Simulation summary

NaAgPtBr₆ (P312)
functional: r2SCAN+rVV10
remark: doubtful
hole mass (harmonic mean over directions): 1.411 m_e

TaNi₅ (P6̄2m)
functional: r2SCAN
formation energy: -0.17 eV/atom

KAlGeO₄ (I4̄), constrained to the KAlSiO₄ lattice
functional: r2SCAN
static dielectric constant: 5.2

Sn₃GeSi₂ (P1̄)
functional: HSE06
energy of mixing from Ge2Si and Sn2Si in the Imma structure: 9.793 meV/atom

Ca₂HfZrSbP₃ (Pm), +1% (001) biaxial strain, out-of-plane dimension fixed
functional: TASK
computed band gap: 0.00 eV

Cd₃Zn₃S₂Te₄ (Cm)
functional: Stillinger-Weber (force field)
remark: without LO-TO splitting
highest zone-center phonon: 398 cm-1

PtTeBr₂ (P2₁/m)
functional: r2SCAN+rVV10
volume: 28.6 Å³/atom

YFI₂ (P6₃/mmc), biaxial ε_∥ = +3%, (112̄0) plane
functional: DD-RSH-CAM
computed smallest direct gap: 4.552 eV

HfAgPtZn (I4̄m2), constrained to the HfRhPtZn lattice
functional: WC
density of states within about 0.2 eV of the Fermi level: 0.506 states/eV per atom
mean Fermi velocity: 4.062 10⁵ m/s

HfPdGa (P6̄m2)
functional: r2SCAN
density: 11.56 g/cm³
mean distance to the nearest neighbour: 2.667 Å
lattice constant a: 4.369 Å
lattice constant c: 3.082 Å
mean distance from the Pd site to its 3 nearest neighbours: 2.522 Å

YCuSn (P63mc)
functional: r2SCAN
density: 6.979 g/cm³
mean distance to the nearest neighbour: 2.764 Å
lattice constant a: 4.512 Å
lattice constant c: 7.319 Å
mean distance from the Cu site to its 7 nearest neighbours: 2.826 Å
observed: a = 4.513, c = 7.274 Å (powder and single-crystal XRD)

Ba₂CaF₆ (Immm), constrained to the Ba₂PbF₆ lattice
functional: PBE0
computed band gap: 9.09 eV

GaAl₆Sb₃As₄ (C2/m)
functional: HSE06
volume: 20.5 Å³/atom

Ta₂AgPd₃ (Pm)
functional: PBEsol
density of states within about 0.4 eV of the Fermi level: 0.645 states/eV per atom
shear modulus (Hill average): 76.11 GPa
Young's modulus (Hill average): 204.2 GPa
highest zone-centre vibration of the computed cell: 203.6 cm⁻¹
Poisson's ratio (Hill average): 0.341
longitudinal speed of sound in a polycrystal: 4.755 km/s

AlN (P4₂/mnm)
functional: HSE06+BSE
refractive index at 589 nm with excitons: 2.176
observed: AlN (wurtzite, P63mc): refractive index 2.2 (300 K)

ScLiSSe (R3m)
functional: r2SCAN
volume: 21.3 Å³/atom